When MgAsS3 (C2/m, monoclinic) (at 300 K) is calculated with r²SCAN+rVV10, the median heat-carrier speed in the most thermally conductive direction is 2.6 km s⁻¹ and the median phonon lifetime (heat-carrying modes, κ_max direction) is 16 ps.
When BaB2S4 (P21/c) (at 300 K) is calculated with r²SCAN, the cubic-to-harmonic force ratio in percent at classical thermal displacements is 15, the four-phonon share of heat-carrying phonon scattering in per cent is 7 and the percentage of lattice thermal conductivity from wave-like tunnelling is 10.
We ran r²SCAN+rVV10 on berndtite (SnS2) (P-3m1, trigonal) (at 300 K) and found that its κph is 11 W m-1 K-1, its lattice thermal conductivity κ_pure of isotopically pure material is 12 W m-1 K-1, its lattice thermal conductivity κL for 100 nm grains is 6.5 W m-1 K-1, its lattice thermal diffusivity αL is 7.0 mm²/s, its CV is 1.63 MJ/(m³ K) and its heat-capacity-weighted anharmonic linewidth-to-frequency ratio in percent is 1.9. Experiment gives SnS2 (P-3m1) a thermal conductivity of 3.45 W/(m K) (nanostructure, 16 nm, in the basal plane, 295 K, microfabricated thermoelectric measurement platform).
When ThCs2Cl6 (P-3m1, trigonal) is calculated with r²SCAN+rVV10, the phonon cut-off frequency ν_max is 306 1/cm, the phonon band center is 117 1/cm, the Debye temperature θD from the average phonon frequency is 225 K, the largest frequency gap in the phonon band structure is 110 1/cm, the vibrational energy at 0 K is 21.8 meV atom⁻¹ and the mass-specific isochoric heat capacity at 298 K is 0.304 kJ/(kg K).
When free holes in CaBa2B6O12 (R-3c, rhombohedral) is calculated with r²SCAN with spin–orbit coupling, the Seebeck coefficient (1e+18 cm⁻³ doping, 900 K) is 786 μV/K, the Seebeck coefficient (1e+19 cm⁻³ doping, 900 K) is 588 μV/K, the Seebeck coefficient (1e+20 cm⁻³ doping, 900 K) is 389 μV/K and the Seebeck coefficient (1e+21 cm⁻³ doping, 900 K) is 187 μV/K.
When As2Te2O9 (Cc, monoclinic) is calculated with r²SCAN, the electronic contribution to the dielectric constant is 3.96, the ionic contribution to the dielectric constant is 12.4, the refractive index is 1.99, the birefringence Δn is 0.156, the sub-bandgap reflectance is 0.110 and the electronic polarizability volume is 22.2 Å³ per formula unit.
We ran r²SCAN+U on MnCoO3 (R-3, rhombohedral) and found that its 1D u_rms(Co) at 0 K is 0.039 Å, its 1D u_rms(Mn) at 0 K is 0.034 Å and its 1D u_rms(O) at 0 K is 0.051 Å.
When Cu3SnF8 (C222) is calculated with r²SCAN (remark: has imaginary modes; may be too low, without LO-TO splitting), the phonon cut-off frequency ν_max is 564 1/cm.